{"compound": "(1 0 -1)-oriented MoMn2P12 surface", "space_group": "C2/c, #15", "system": "no spin", "method": "r²SCAN", "specific surface energy [J/m²]": 1.2}
{"compound": "TiAl2", "space_group": "Cmmm", "system": "(010) surface", "method": "r²SCAN", "work function Φ [eV]": 4.3}
{"compound": "HfZr2N4", "space_group": "I-42d, #122", "method": "HSE", "calculated smallest direct gap [eV]": 1.64}
{"compound": "(2 0 -1)-oriented Mn2Fe3 surface", "space_group": "C2/c, #15", "method": "r²SCAN", "specific surface energy [J/m²]": 2.0}
{"compound": "AlTiNbO6", "space_group": "P42nm", "system": "(110) surface", "method": "r²SCAN", "specific surface energy [J/m²]": 1.1}
{"compound": "wurtzite lithium bromide", "method": "r2SCAN+rVV10, without spin-orbit coupling, over all directions", "effective mass of electrons [mₑ]": 0.42}
{"compound": "beryllium selenate", "space_group": "I-4, #82", "method": "diffusion Monte Carlo on cohesion (with LDA's fixed nodes, against r2SCAN)", "ΔE_coh (DMC − DFT) [eV/atom]": -0.08}
{"compound": "Bi2Ge3Se6", "space_group": "R3m", "method": "r²SCAN", "V/N [Å³ per atom]": 27}
{"compound": "AlSiCN", "space_group": "P3m1, #156", "system": "no spin", "method": "r²SCAN", "density [g cm⁻³]": 3.16, "cohesive energy [eV/atom]": 5.63}
{"compound": "KAsO2", "space_group": "Cc", "method": "AFQMC on cohesion (with the RPA's size correction)", "auxiliary-field QMC cohesive energy E_coh [eV/atom]": 4.03, "fraction of the cohesive energy due to electron correlation [%]": 49.7}
{"compound": "TiV7", "space_group": "R-3m, #166", "method": "GGA-PBEsol", "V/N [Å³ per atom]": 13}
{"compound": "Bi2ClF5", "space_group": "Immm, #71", "method": "r2SCAN+rVV10", "shear modulus [GPa]": 33, "Young's modulus (Y) [GPa]": 88}
{"compound": "(1 1 2)-oriented Sc3Ni3Al surface", "space_group": "Cmcm, #63", "system": "no spin", "method": "r²SCAN", "specific surface energy [J/m²]": 1.7}
{"compound": "CuSi2P3", "space_group": "Cc, #9", "method": "HSE", "calculated smallest direct gap [eV]": 0.98}
{"compound": "cobalt bloom (Co3(AsO4)2·8H2O)", "method": "the RPA on the spins' coupling (on r2SCAN+U's orbitals)", "remark": "too small to rank the orders", "RPA ferromagnetic stabilization energy [meV per magnetic atom]": -1}
{"compound": "pyrochlore yttrium hafnate", "method": "HSE06 with spin-orbit coupling", "difference between the direct and fundamental band gaps (HSE06+SOC) [eV]": 0.00, "SOC-induced band gap narrowing (HSE06) [eV]": 0.08}
{"compound": "AgPd2Se3", "space_group": "P-3m1, #164", "method": "r2SCAN+rVV10", "density [g cm⁻³]": 7.70, "energy above the convex hull of competing phases [meV atom⁻¹]": 5, "cohesive energy [eV/atom]": 3.67}
{"compound": "HfZn", "space_group": "Pm-3m", "system": "(211) surface", "method": "r²SCAN", "work function Φ [eV]": 3.9}
{"compound": "Ca2Pt2Ge", "space_group": "Fdd2, #43", "method": "r²SCAN", "magnetic moment per atom [μB/atom]": 0.0}
{"compound": "RhCu3H", "space_group": "Imma, #74", "method": "r²SCAN", "shear modulus [GPa]": 60, "Young's modulus (Y) [GPa]": 162}
{"compound": "La2Ni7", "space_group": "R-3m", "method": "r²SCAN", "formation energy from the elements [eV/atom]": -0.3, "experiment": "La2Ni7 (P63/mmc): formation enthalpy -216 kJ/mol"}
{"compound": "Lu6Ni2Sn", "space_group": "Immm", "method": "GGA-PBEsol", "shear modulus [GPa]": 33, "Young's modulus (Y) [GPa]": 87}
{"compound": "VO", "space_group": "Pmmn", "method": "HSE", "maximum magnetic moment on an individual atom [Bohr magnetons]": 2.16, "μ0M [T]": 0.00, "energy by which FM order is favored over the best competing order [meV per magnetic atom]": -358}
{"compound": "juangodoyite Na2Cu(CO3)2", "method": "r2SCAN+rVV10", "V/N [Å³ per atom]": 11, "experiment": "volume 11.52 Å³/atom (120 K, diffraction)"}